Simulation summary

- CuGa2Ti [No. 123]: DFT-r2SCAN V/N 14.3 A^3/atom
- AgCaP [No. 189]: DFT-r2SCAN V/N 19.9 A^3/atom [expt.: volume = 19.93 Å³/atom (diffraction)]
- 6H-Ba3Ir2O9Zn: DFT-r2SCAN V/N 13.6 A^3/atom
- Ca2P2Sr [No. 164]: DFT-r2SCAN V/N 28.6 A^3/atom
- Bi3O18Si6Tl [No. 143]: r2SCANh V/N 13.5 A^3/atom
- rutile-type chromium dioxide: DFT-r2SCAN V/N 9.4 A^3/atom [expt.: volume = 9.50 Å³/atom (diffraction)]
- In12La4Pd [No. 229]: DFT-r2SCAN V/N 26.0 A^3/atom
- eta-Fe3NNb3 [No. 227]: DFT-r2SCAN V/N 13.4 A^3/atom
- G-phase Ge7Mg6Ni16: DFT-r2SCAN V/N 12.9 A^3/atom
- Ca3Co16LiO32 [No. 1]: r2SCAN+U V/N 11.4 A^3/atom
- Ca2OTe [No. 129]: r2SCAN+rVV10 V/N 22.6 A^3/atom
- Bi2Ca4O [No. 139]: DFT-r2SCAN V/N 26.4 A^3/atom